formula  symmetry  case  functional  result  experiment
witherite (BaCO₃)  -  -  PBE0  volume 15.4 Å³/atom  volume = 15.19 Å³/atom (diffraction)
CaGa2O4  Pna21  -  HSEsol  cell parameter a 10.253 Å; lattice parameter b 7.675 Å; unit-cell edge length c 9.072 Å  a = 10.189, b = 7.725, c = 9.032 Å (diffraction, on the paper's own axes)
2H-GaS  -  structure from r2SCAN with the rVV10 vdW correction  r2SCAN+rVV10 with independent particles and r2SCAN+rVV10's gap, at 589 nm  index of refraction 2.77; birefringence δ 0.0193  refractive index = 2.715 (at 633 nm)
europium iron garnet (Fe₅Eu₃O₁₂)  -  -  DFT (LDA)  volume 11.1 Å³/atom  volume = 12.20 Å³/atom (diffraction)
Gd5Si3  P63/mcm  -  revPBE+D3  E_f -0.74 eV atom⁻¹  -
B4C  Cm  -  PBE0  total (electronic + ionic) dielectric constant 7.5  B4C (rhombohedral, R-3m): static permittivity = 10
Cu₂CeSi₂  I4/mmm, tetragonal  -  r2SCAN0  volume 16.6 Å³/atom  volume = 16.59 Å³/atom (198 K, diffraction)
alpha-Bi₂Mg₃  -  -  LAK  polycrystalline shear modulus G 13.9 GPa; E_iso 36.8 GPa; polycrystalline Poisson's ratio ν 0.326; elastic constant C11 61.9 GPa; elastic constant C12 29.5 GPa; elastic constant C13 16.1 GPa  shear modulus = 13.4 GPa (resonant ultrasound spectroscopy), Young's modulus = 36 GPa (by resonant ultrasound spectroscopy)
Heusler SnMnRh₂  -  -  DFT-PBE  E_f -0.41 eV atom⁻¹  -
YCd4O(BO3)3  Cm  -  vdW-DF3-opt2  calculated VBM–CBM gap 2.06 eV  -
InSb  -  -  rVV10  v_L 3.38 km/s; transverse sound velocity 1.84 km/s; θ_D 182 K  longitudinal speed of sound = 3.4 km/s, transverse speed of sound = 1.91 km/s (293 K), Debye temperature = 208 K (zincblende, from elastic constants, referred to 0 K)
KSb  P2₁/c, monoclinic  -  DFT-HSE06  calculated VBM–CBM gap 1.20 eV  band gap = 0.9 eV
corundum-type Ti2O3  R-3c  -  BLYP  E_f -3.02 eV atom⁻¹  formation enthalpy = -1521 kJ/mol (trigonal, 298 K)
Ce₂O₃  P3̄m1, trigonal  -  DFT-PBE  net magnetic moment μ 0.40 μB per atom  -
PtLa  Cmcm, orthorhombic  -  revTPSS  cell parameter a 3.944 Å; lattice parameter b 11.003 Å; unit-cell edge length c 4.552 Å  a = 3.974, b = 11.037, c = 4.558 Å (on the paper's own axes)
pyrite FeS₂  -  -  revPBE  volume 13.4 Å³/atom  volume = 13.24 Å³/atom (diffraction)